Computed values

A (1 1 1)-oriented surface of Ti3V3C (space group #227) was studied in r²SCAN, where its surface energy equals 1.9 J/m2.

ilmenite CoTiO3 was studied in HSE, where its calculated band gap equals 3.8 eV. As measured, it has a band gap of 2.36 eV (powder, UV-vis absorption).

Within B3LYP, Cu16GaAl15Se24S8 (space group #1) is found to have a calculated band gap of 2.5 eV.

CoOs (space group #51) was studied in r²SCAN, where its bulk modulus equals 299 GPa.

Within r2SCAN, against HSE06's band edges, interstitial Co in B4C (space group Cm) is found to have a defect's donor level, below the conduction-band bottom of 2.21 eV, a defect's acceptor level, above the valence-band top of 2.47 eV and a defect's deepest level, from the nearer band edge of 1.59 eV.

Within r2SCAN+rVV10, P4S7 (space group P21/c) is found to have a shear modulus of 6 GPa and a Young's modulus of 16 GPa.

Gd3Pd2In3 (space group P-62m) was studied in r²SCAN, where its largest atomic moment equals 7.11 μB, its magnetisation equals 0.00 T, its size of the spin polarisation at Fermi level equals 0.00 % and its lead of parallel spins over the best other order equals -8 meV per magnetic atom.

Within r²SCAN, a neutral missing O atom (VO) in R-phase BiFeO3 is found to have a change of the net moment by a vacancy of 0.00 μB.

Within r2SCAN+rVV10, InZr2S4 (space group #10) is found to have a density of 4.01 g/cm³, an energy above competing phases of 43 meV/atom, a cohesive energy of 5.35 eV/atom and a states at Fermi level of 0.35 per eV per atom.

A neutral missing Cu atom (VCu) in CuCd2GaTe4 (space group #82) (Cu-rich) was studied in r2SCAN+rVV10, where its defect formation energy equals 0.3 eV.

Within r2SCAN+D4, Bi7AlGe8Te20 (space group #156) is found to have a volume of 31 Å³/atom.

Within HSE, Cu2InGaTe4 (space group #82) is found to have a calculated band gap of 1.2 eV. Measurements on Cu2InGaTe4 (alloy, I-42d) find a band gap of 1.27 eV (film, optical absorption).

The (010) surface of Mn2Ga2Sn (space group C2/m) was studied in r²SCAN, where its surface energy equals 0.8 J/m2.

Within r²SCAN, antifluorite K2O (space group Fm-3m) is found to have an energy of formation of -1.2 eV/atom. Experimentally, it has a formation enthalpy of -86.4 kcal/mol (anti-fluorite, 298 K).

A (1 1 0)-oriented surface of L21 ScNi2Al was studied in r²SCAN, where its adsorption energy of O by r2SCAN equals -1.96 eV, its adsorption energy of C by r2SCAN equals 1.41 eV and its adsorption energy of C less that of O by r2SCAN equals 3.37 eV.

Within r²SCAN, PtAu (space group R-3m) is found to have an energy of formation of 0.0 eV/atom.

Ti5Ge3 (space group #193) was studied in GGA-PBEsol, where its shear modulus equals 88 GPa and its Young's modulus equals 218 GPa.

The (001) surface of Zr2Nb2C3 (space group C2/m) was studied in PET-MAD, on structures that it relaxed and DFT didn't (remark: on (001), next to Nb and Zr), where its energy of H2O's fragments side by side by a learned potential, which relaxed the structures equals -3.99 eV.

Within RPBE, a (1 1 1)-oriented surface of SrBi3 (space group #221) is found to have an adsorption energy of H by RPBE of 0.59 eV, an adsorption energy of OH by RPBE of -0.06 eV and an adsorption energy of H less that of OH by RPBE of 0.65 eV.

Within r²SCAN, a (1 1 3)-oriented surface of ordered Ni3Ge0.5Si0.5 (space group #123) (no spin) is found to have a surface energy of 2.2 J/m2.

Within r2SCAN+U, a (1 1 -6)-oriented surface of Fe7Ti3O15 (space group #2) (on: cation) (remark: with the H2O split) is found to have an adsorption energy of H2O on a metal or metalloid ion of -1.68 eV and an adsorption energy of CO on a metal or metalloid ion less that of H2O of 1.25 eV.

Within r²SCAN, a He interstitial (He(i)) in Sc2CuGa8 (space group #123) is found to have a binding energy of one added He atom of -1.23 eV, a volume that one added He atom takes up of 6.4 Å³ and a change of the cell's net moment with one He atom added of 0.00 μB.

Ho3ScO6 (space group #148) was studied in TASK (remark: 4f levels left out), where its calculated band gap equals 6.3 eV.

Na4USe5 (space group I4/m) was studied in r²SCAN, where its bulk modulus equals 28 GPa.